Simulation summary

formula & symmetry & expt. & method & atomic volume [Å³ per atom] \\
\hline
K2SnGeBr6 & R3 & - & r2SCAN+rVV10 & 35.2 \\
AlRu$_{2}$Si & P4/mmm & - & DFT (r2SCAN) & 12.7 \\
Bi$_{4}$CsTe$_{6}$ & C2/m & volume 36.49 Å³/atom (293 K, diffraction) & r2SCAN+rVV10 & 37.0 \\
C$_{7}$H$_{5}$NSSe & P2$_{1}$/c & - & r2SCAN+rVV10 & 11.9 \\
C$_{16}$H$_{16}$CuN$_{2}$S$_{4}$ & P2$_{1}$/c & - & r2SCAN+rVV10 & 11.1 \\
Mg$_{23}$La$_{6}$Te & Fm-3m & - & DFT (r2SCAN) & 26.4 \\
AlCu$_{3}$Ca$_{4}$ & Pmm2 & - & DFT (r2SCAN) & 24.9 \\
Sn$_{2}$CrKCl$_{8}$ & P-1 & - & r2SCAN+U+rVV10 & 26.4 \\
Al$_{4}$AgSr$_{2}$Si$_{3}$ & P-4m2 & - & DFT (r2SCAN) & 20.8 \\
Pt$_{3}$TaLa$_{2}$Si$_{4}$ & P-4m2 & - & DFT (r2SCAN) & 18.8 \\
Fe$_{2}$CaB$_{6}$ & Immm & - & DFT (r2SCAN) & 8.9 \\
PdNi$_{5}$S$_{8}$ & F-43m & - & DFT (r2SCAN) & 15.5 \\